DFT results

V2CdMg2O8 (space group P2_1/c, #14)
functional: r2SCAN
calculated VBM–CBM gap: 3.10 eV

AgMgP (space group F-43m, #216)
functional: HSE06
calculated VBM–CBM gap: 0.74 eV

NiCo3Fe8 (space group P-3m1, #164)
functional: r2SCAN
calculated VBM–CBM gap: 0.00 eV

RuLi2Si3 (space group P6_3/mmc, #194)
functional: r2SCAN
calculated VBM–CBM gap: 0.00 eV

YHF2 (space group Fm-3m, #225)
functional: r2SCAN
calculated VBM–CBM gap: 3.58 eV

TaCuLi2Se4 (space group P-42m, #111)
functional: HSE06
calculated VBM–CBM gap: 2.82 eV

AgBi2InS5 (space group C2/m)
functional: r2SCAN
calculated VBM–CBM gap: 0.77 eV

WSI (space group F-43m, #216)
functional: r2SCAN
calculated VBM–CBM gap: 1.33 eV

BiNa2SbSe4 (space group P2_1/c, #14)
functional: G0W0 with spin-orbit coupling
calculated VBM–CBM gap: 1.42 eV

tungsten sulfide selenide (WSeS) (space group P31m, #157)
functional: HSE06
calculated VBM–CBM gap: 1.15 eV
experiment: WSeS (P3m1): optical gap 1.9 eV (film, 1 layer, 0 K, photoluminescence)

SnIn2ScNi2O8 (space group C2/m, #12)
functional: r2SCAN
calculated VBM–CBM gap: 0.00 eV

Cs2Cd3SnSe6 (space group C2/c)
functional: r2SCAN+rVV10
calculated VBM–CBM gap: 1.43 eV

MgSb2I2 (space group R-3m, #166)
functional: r2SCAN+rVV10
calculated VBM–CBM gap: 1.47 eV

SnCa2C6O6N6 (space group R-3, #148)
functional: r2SCANh
calculated VBM–CBM gap: 4.02 eV

Sc2Si4O11 (space group C2/c)
functional: HSE06
calculated VBM–CBM gap: 6.80 eV

BaSiN2 (space group Cmce)
functional: DD-r2SCANH with spin-orbit coupling
calculated VBM–CBM gap: 4.81 eV
experiment: band gap 4.1 eV (powder, diffuse reflectance)

silver indium ditelluride (AgInTe2) (space group I-42d, #122)
functional: HSE06
calculated VBM–CBM gap: 1.00 eV
experiment: band gap 0.96 eV

Mo4Nb3Sr3S14F3 (space group P1, #1)
functional: HSE06
calculated VBM–CBM gap: 1.73 eV

Nb4Sr5O15 (space group P321, #150)
functional: HSE06
calculated VBM–CBM gap: 4.34 eV
experiment: Nb4Sr5O15 (P-3c1): band gap 4.04 eV (powder, diffuse reflectance onset)

Cs2WO2Cl4 (space group Imm2)
functional: r2SCAN
calculated VBM–CBM gap: 3.18 eV

indium antimonate (InSbO4) (space group I4_1md, #109)
functional: r2SCAN
calculated VBM–CBM gap: 1.15 eV

ZnAgNaSiS4 (space group Pc, #7)
functional: HSE06
calculated VBM–CBM gap: 3.48 eV

Co5FeW3Ti3CaNa2As9 (space group P31m, #157)
functional: HSE06
calculated VBM–CBM gap: 0.99 eV

Si6AsH3 (space group Cmc2_1, #36)
functional: HSEsol
calculated VBM–CBM gap: 1.53 eV